Calculated properties

Within r2SCAN, orthorhombic Zn2AuMg8 in Immm, #71 is found to have a volume of 19.5 Å3/atom.

monoclinic K5RbCl6 in C2/m, #12 was studied in r²SCAN+rVV10, where its volume equals 31.1 Å3/atom.

Within r2SCAN, tetragonal Cu4Pd in I4/m, #87 is found to have a volume of 12.2 Å3/atom. When Cu4Pd (P42/m) is measured, the volume is 12.44 Å³/atom (diffraction).

Within r2SCAN, orthorhombic Cu5Ca4P6 in Cmcm, #63 is found to have a volume of 17.7 Å3/atom.

Within r²SCAN+rVV10, monoclinic Pb2TlNaSe4 in P2/m, #10 is found to have a volume of 26.6 Å3/atom.

Ca2AlSi in P21/m was studied in r2SCAN, where its volume equals 26.1 Å3/atom.

tetragonal Ca4BaGe3 in P4/mmm, #123 was studied in r2SCAN, where its volume equals 30.7 Å3/atom.

Within r²SCAN+rVV10, monoclinic HfAg2Te3 in P2_1/m, #11 is found to have a volume of 28.4 Å3/atom.

Within r2SCAN, Y4Ta2Si3C3 in C2/c is found to have a volume of 17.5 Å3/atom.

orthorhombic Co5Hf6 in Immm, #71 was studied in r2SCAN, where its volume equals 16.8 Å3/atom.

rhombohedral AlInSr3O6 in R-3c, #167 was studied in r2SCAN, where its volume equals 13.5 Å3/atom.

monoclinic Cu3NaF7 in C2/c, #15 was studied in r2SCAN, where its volume equals 11.9 Å3/atom. In the lab, it shows a volume of 12.06 Å³/atom (diffraction).

NaLiPu2S4 in Cmcm was studied in r2SCAN, where its volume equals 23.7 Å3/atom.

monoclinic SrRbAsS4 in P2_1/m, #11 was studied in r²SCAN+rVV10, where its volume equals 27.8 Å3/atom.

Within r²SCAN+rVV10, Li3SmTe3 in R-3 is found to have a volume of 28.0 Å3/atom.

monoclinic Zr2Rb5F13 in C2/m, #12 was studied in r2SCAN, where its volume equals 19.0 Å3/atom.

Within r2SCAN, tetragonal SnInMg2La in I4mm, #107 is found to have a volume of 26.6 Å3/atom.

trigonal SnZn8Mg3 in P3m1, #156 was studied in r2SCAN, where its volume equals 16.7 Å3/atom.

Within r2SCAN, LaInF6 in Fm-3m is found to have a volume of 21.4 Å3/atom.

Within r2SCAN, orthorhombic Rh2BiO5 in Cmcm, #63 is found to have a volume of 12.1 Å3/atom.

tetragonal Sn4RuNi in I4/mcm, #140 was studied in r2SCAN, where its volume equals 19.4 Å3/atom.

Within r2SCAN, Ca2Zn4AlGe3 in P-4m2 is found to have a volume of 18.9 Å3/atom.

HfTi4Ir5 in P4/mmm was studied in r2SCAN, where its volume equals 15.3 Å3/atom.

tetragonal CeBa2NaF8 in I-4m2, #119 was studied in r²SCAN+U, where its volume equals 17.5 Å3/atom.